Co2LuLaSi2 (Imma, orthorhombic), uniaxial strain ε = +2.4% along [100] by DFT-PBEsol -> average DOS within approximately ±0.4 eV of the Fermi level 0.795 states/eV per atom, strain energy E_s 3.238 meV per atom, tension-positive uniaxial stress 2.184 GPa
RhAlLi2O4 (P2/m, monoclinic) by PET-OMat-S (machine-learned potential) -> lowest Γ-point phonon frequency excluding acoustic modes (imaginary reported as negative) 139.5 cm^-1
ScPtRhIn (F-43m) by HSE12 -> average DOS within approximately ±0.2 eV of the Fermi level 0.559 states/eV per atom, Fermi velocity averaged over the Fermi surface 6.265 10⁵ m/s
AuRaSeF (P4/nmm, tetragonal), -1% (110) biaxial strain by DFT-PBEsol (remark: without LO-TO splitting) -> ω_max(Γ) 245 cm^-1
AuAgBa2As2 (P-6m2, hexagonal) by DFT-PBEsol -> average DOS within approximately ±0.2 eV of the Fermi level 0.060 states/eV per atom, Voigt–Reuss–Hill shear modulus 33.48 GPa, Young's modulus (Voigt–Reuss–Hill average) 83.80 GPa, single-crystal elastic constant C11 124.0 GPa, single-crystal elastic constant C12 44.07 GPa, single-crystal elastic constant C13 30.39 GPa
VNi2Si3 (P-4m2) by hybrid DFT (HSE06) (remark: without LO-TO splitting) -> ω_max(Γ) 388 cm^-1
CoNaF6 (R-3, rhombohedral), using the NaIrF6 cell parameters by DFT-PBEsol (remark: doubtful: two programs disagree under PBEsol) -> largest atomic spin magnetic moment 1.322 μ_B
TiSiC2 (R3m, rhombohedral) by GLLB-SC (remark: doubtful) -> effective mass of electrons 0.93 mₑ
Sr2SiGeN4 (I-4, tetragonal) by DFT (LDA) (remark: doubtful: it includes the strain energy of another functional's geometry) -> enthalpy of mixing ΔH_mix from the I-42d end members SrGeN2 and SrSiN2 3.951 meV per atom
Ca4PI5 (C2/m) by DFT (r2SCAN) -> harmonic mean of the directional hole effective masses 0.909 mₑ, Voigt–Reuss–Hill shear modulus 13.59 GPa, Young's modulus (Voigt–Reuss–Hill average) 33.32 GPa, Poisson's ratio (Voigt–Reuss–Hill average) 0.226, v_L (polycrystal) 3.182 km s⁻¹
YPSe4 (P-1, triclinic), pressurized to 1.5 GPa by r2SCAN+D3(BJ) (remark: without LO-TO splitting) -> ω_max(Γ) 478 cm^-1
inverse spinel Fe3O4, pressurized to 20 GPa by DFT-PBEsol -> average DOS within approximately ±0.4 eV of the Fermi level 0.810 states/eV per atom, electron spin polarization in an energy window around E_F -87.76 %
Al3PtTaTi (Amm2, orthorhombic) by DFT (LDA) -> cell volume per atom 15.0 Å³/atom
La5Te (P4/mmm, tetragonal) by PET-OMat-S (machine-learned potential) -> cell volume per atom 35.7 Å³/atom
In4LaCa (Imm2, orthorhombic) by PET-MAD-S 1.6 (machine-learned potential) -> lowest Γ-point phonon frequency excluding acoustic modes (imaginary reported as negative) 57.52 cm^-1
In3Pd3Pt3Sc2Zr (Imm2, orthorhombic), +1% (100) biaxial strain by DFT (r2SCAN) -> lattice constant a 4.592 Å, b lattice parameter 14.05 Å, c-axis lattice parameter 6.618 Å, density 11.12 g/cm3, mean nearest-neighbour distance 2.823 Å, minimum first-shell distance around Pt 2.806 Å
Ruddlesden-Popper Sr2TiO4 (I4/mmm), +2.25% shear strain between [001] and [110] by DFT-PBEsol (remark: without LO-TO splitting) -> ω_max(Γ) 557 cm^-1 [experimental value: unstrained Sr2TiO4 (I4/mmm): highest zone-centre phonon 578 cm⁻¹ (powder, Raman)]
Zn3WN4 (I-42m) by PET-OMat-S (machine-learned potential) (remark: without LO-TO splitting) -> ω_max(Γ) 850 cm^-1
Mn2SnS6 (P-3m1, trigonal) by rVV10 -> Voigt–Reuss–Hill shear modulus 23.10 GPa, Young's modulus (Voigt–Reuss–Hill average) 57.85 GPa, single-crystal elastic constant C11 131.6 GPa, single-crystal elastic constant C12 31.64 GPa, single-crystal elastic constant C13 16.60 GPa, single-crystal elastic constant C33 34.08 GPa
RhAgCs2Cl6 (P-3m1, trigonal) by DFT (r2SCAN) -> harmonic mean of the directional hole effective masses 2.885 mₑ
In5N2PAs2 (R3m, rhombohedral) by DFT-PBEsol -> cell volume per atom 22.1 Å³/atom
Nb2W2RuC5 (P3m1) by PET-OMat-S (machine-learned potential) (remark: without LO-TO splitting) -> ω_max(Γ) 715 cm^-1
Al2GaN2As (Cm, monoclinic) by DFT (r2SCAN) -> average nearest-neighbor distance at the 4-coordinate As site 2.372 Å
NiRuHfSc (F-43m, cubic) by DFT (r2SCAN) -> ΔH_f -0.60 eV per atom
AuAg3CsRbP2 (Cm, monoclinic) by DFT (r2SCAN) -> harmonic mean of the directional hole effective masses 0.370 mₑ, highest Γ-point phonon frequency of the simulation cell 416.0 cm^-1, enthalpy of mixing ΔH_mix from the I-4m2 end members RbCsAu4P2 and RbCsAg4P2 -2.775 meV per atom
InNiY2 (P4/mmm, tetragonal) by DFT (r2SCAN) -> ρλ product along [001] 14.35 10⁻¹⁶ Ω m²
PdSr2H4 (I4/mmm, tetragonal) by DFT-PBEsol -> cell volume per atom 14.3 Å³/atom
cubic CdTe, under +0.75% shear between [110] and [001] by sX-LDA -> calculated band-gap energy 1.16 eV [experimental value: unstrained CdTe (F-43m): band gap 1.44 eV (298 K)]
GaP (Cmc21, orthorhombic) by PET-OMAD-S (machine-learned potential) -> cell volume per atom 20.1 Å³/atom [experimental value: GaP (F-43m): volume 20.24 Å³/atom (diffraction)]
Cd2SeS (P-4m2, tetragonal), 4/4 superlattice by AM05 -> cell volume per atom 26.8 Å³/atom
BiIn2Se (R-3m, rhombohedral) by PET-OMat-S (machine-learned potential) -> bulk elastic modulus 44 GPa
Ni2YP2 (P-3m1, trigonal) by DFT-PBEsol -> ΔH_f -1.02 eV per atom